Calculated properties

Sr2LuNbO6 (P21/c, monoclinic), (010) face, d_slab = 8.7 Å by r²SCAN+D3(BJ) => electron affinity χ 2.53 eV
PbPdF4 (I4/mcm), neutral Pd interstitial, 24-atom cell, from the pure elements by r²SCAN+rVV10 => ΔEf 2.21 eV
ScZn2Ga2 (I4/mmm, tetragonal), (100) face, d_slab = 3.9 Å by MACE-MPA-0 (machine-learned potential) => surface formation energy 1.03 J/m^2
Ba2Sr4Bi3O2 (I4/mmm, tetragonal), (101) face, d_slab = 9.9 Å by WC => computed E_gap 0.00 eV
Cd3Al2GaBi3Te3 (Cm) by DFT-r2SCAN => E_form -0.28 eV per atom
Mg3TaPd4 (P4/mmm, tetragonal), (110) face, d_slab = 8.3 Å by DFT-HSE06 (remark: doubtful: it includes the strain energy of another functional's geometry) => surface formation energy 1.40 J/m^2
beta-tellurium trioxide, W(Te), on 1 of 8 sublattice sites by r²SCANh => computed widest gap in the density of states around EF 3.192 eV, computed occupied-unoccupied gap 3.192 eV [experiment: undoped TeO3 (VF3-type rhombohedral (phase I, beta-TeO3), R-3c): band gap = 3.25 eV (powder)]
TlCuTiTe3 (P21/m), (010) surface, 7.8 Å film by r²SCAN+SOC => electron affinity χ 4.24 eV